Computed values

Crystal	Symmetry	System	Theory	Remark	Result	experiment
BaRa3F8	Pm-3m, No. 221	-	PET-MAD-S 1.6+D3(BJ) (machine-learned potential)	-	V/N 21.6 Å3/atom	-
Z-phase TaCrN	-	-1.5% isotropic strain within the (001) plane	r2SCAN	-	V/N 10.8 Å3/atom	-
BeCd4SeTe4	Imm2	-	PBEsol	without LO-TO splitting	ω_max(Γ) 412 1/cm	-
ZrRhNiCu	Pmmm	-	PBEsol	-	ΔE_f -0.50 eV per atom	-
Al6P2AsSb3	P3m1, No. 156	+1.5% isotropic strain within the (11-20) plane	optB88-vdW	-	V/N 26.2 Å3/atom	-
GaAl3PAs3	P3m1, No. 156	-	PET-OMat-S+D3(BJ) (machine-learned potential)	-	V/N 22.1 Å3/atom	-
Ti3N4	R-3m, No. 166	at the lattice parameters of Zr3N4	PBEsol	without LO-TO splitting	ω_max(Γ) 540 1/cm	-
1T-SnSe2	-	+3% isotropic strain within the (0001) plane	r2SCAN+D3(BJ)	-	calculated E_g 0.64 eV	unstrained SnSe2 (1T layered hexagonal (trigonal), P-3m1): band gap = 1.0 eV (optical absorption)
EuMnSbF	Pmmn, No. 59	at 4.5 gigapascals	SOGGA11-X	-	total magnetic moment per atom 0.00 μB/atom	-
MnIn4	Im-3m	-	HSE06	-	calculated E_g 0.00 eV	-
CaAl	Cmcm, No. 63	at the lattice parameters of SrAl	MS1	doubtful: it relaxed to a cell whose proportions differ from the given one's by over 8%	DOS within ~0.2 eV of E_F 0.543 states/eV per atom; average band velocity magnitude at E_F 5.681 10⁵ m/s	-
Hf3N2	R-3m, No. 166	at the lattice parameters of Ti3N2	PBEsol	-	ρλ along the c-axis 13.23 10⁻¹⁶ Ω m²	-
Co2PtNi	I4/mmm, No. 139	-3% isotropic strain within the (100) plane	r2SCAN	-	total magnetic moment per atom 1.27 μB/atom	-
Pb4CdSe5	R-3m, No. 166	-	PBEsol	doubtful: the gap is so narrow that the bands may be inverted	hole effective mass (harmonic mean over directions) 0.162 m_0	-
GaAsO3	R3m, No. 160	-	PBEsol	-	static dielectric constant 10.1	-
Rh2Ni2Mg3In	Fmmm, No. 69	-1.5% isotropic strain within the (100) plane	PET-MAD-S 1.6 (machine-learned potential)	-	V/N 14.4 Å3/atom	-